DFT results

Al4TiC4 in P-3m1, #164, uniaxial ε_[1-100] = +3%, ε_⊥ = 0 by PET-OMat-S (machine-learned potential) => energy relative to the unstrained structure 10.33 meV/atom, stress along the uniaxial loading direction (positive for tension) 9.459 GPa
chalcopyrite silver gallium diselenide in I-42d, #122, (001) plane strained biaxially by -2.4% by PBEsol => volume 23.9 Å^3/atom; vs measured: unstrained AgGaSe2 (I-42d): volume = 24.26 Å³/atom (diffraction)
NbAlB4 in Pmmm, #47 by PBE => bulk modulus 241 GPa
MnAl (manganese aluminum) in Pm-3m, #221 by PBEsol => volume 12.4 Å^3/atom
Ba2NiWO6 (barium nickel tungstate) in Fm-3m, #225 by r2SCAN => E_form -2.65 eV/atom
rhodochrosite (manganese(II) carbonate) in R-3c, #167, (0001) plane strained biaxially by -1% by PET-OMat-S (machine-learned potential) => volume 10.7 Å^3/atom; vs measured: unstrained MnCO3 (R-3c): volume = 10.29 Å³/atom (295 K, diffraction)
ScCu2GaO4 in P-3m1, #164, at p = 6 GPa by r2SCAN => CBM effective mass 0.50 m₀
Ga3As2Sb in I-4m2, #119 by r2SCAN => elastic constant C33 104.3 GPa, elastic constant C44 48.38 GPa, Poisson's ratio from the Hill-averaged bulk and shear moduli 0.240, empirically estimated Vickers hardness 6.159 GPa, longitudinal wave velocity of the polycrystalline aggregate 4.710 km/s, v_t (polycrystal) 2.753 km/s
Bi2ScSbSe2Te4, sheet by HSE06 => computed bandgap energy 1.32 eV
Ti4TaW3C4 in Cm, +2% biaxial strain in the (001) plane by PBEsol => D(E) averaged from about 0.4 eV below to about 0.4 eV above E_F 0.662 states/eV per atom, energy relative to the unstrained structure 9.671 meV/atom, average in-plane stress (tensile positive) 6.203 GPa
MgInAlO4 in R3m, #160, at p = 3 GPa by r2SCAN => volume 11.0 Å^3/atom
beta-tridymite silicon dioxide in P63/mmc, #194, (0001) plane strained biaxially by +1.2% by PET-OMat-S+D3(BJ) (machine-learned potential) => volume 17.4 Å^3/atom; vs measured: unstrained SiO2 (P63/mmc): volume = 15.23 Å³/atom (diffraction)
HfVO4 in P21/c, #14 by PBEsol => E_form -2.90 eV/atom
Ba4PdO6 in R-3c, #167 by r2SCAN => unit-cell parameter a 10.22 Å, c-axis length 12.70 Å, crystal density 6.514 g/cm^3, mean NN distance 2.309 Å, minimum first-shell distance around Ba 2.613 Å, first-shell Ba bond distance (max.) 2.877 Å
FeCo2Si6 in P-3m1, #164 by SevenNet-l3i5 (machine-learned potential) (remark: without LO-TO splitting) => highest-frequency Γ mode without LO–TO splitting 385 cm⁻¹
3C-carborundum by PET-OMat-S (machine-learned potential) (remark: without LO-TO splitting) => highest-frequency Γ mode without LO–TO splitting 777 cm⁻¹; vs measured: highest zone-centre phonon = 797.5 cm⁻¹ (3C (zinc blende), 292 K, FTIR reflectance)
beta′-AgZn by PBEsol => volume 15.2 Å^3/atom; vs measured: volume = 15.72 Å³/atom (diffraction)
PbGeSi14 in P-42m, #111, uniaxial strain ∥ [001]: +1.6% by PBE => unit-cell parameter a 5.554 Å, c-axis length 11.33 Å, crystal density 3.196 g/cm^3, mean NN distance 2.406 Å, minimum first-shell distance around Si 2.384 Å, first-shell Si bond distance (max.) 2.603 Å
Gd3InP3 in Pnma, #62 by PBE+U => largest local spin magnetic moment μ_spin 6.980 Bohr magnetons
Ga2Al4NSb5 in P3m1, #156 by PET-OMAD-S (machine-learned potential) => lowest zone-centre optic mode frequency (negative when imaginary) -127.5 cm⁻¹
Na3Mn2FeO6 in P-1, #2 by r2SCAN => total magnetic moment per atom 0.00 μ_B/atom
GeSi5N8 in I-4, +2% biaxial strain in the (110) plane by PET-OMAD-S+D3(BJ) (machine-learned potential) => volume 10.0 Å^3/atom
B2 MgSc in Pm-3m, -1% uniaxial strain along [110] by LDA => D(E) averaged from about 0.2 eV below to about 0.2 eV above E_F 1.266 states/eV per atom, average Fermi velocity 2.834 10⁵ m/s, energy relative to the unstrained structure 0.283 meV/atom, stress along the uniaxial loading direction (positive for tension) -0.553 GPa
Mg2GeSiN4 in Pc, #7, uniaxial strain ∥ [100]: +1.6% by PBEsol => harmonic mean of the directional hole effective masses 1.596 m₀, energy relative to the unstrained structure 2.267 meV/atom, stress along the uniaxial loading direction (positive for tension) 4.162 GPa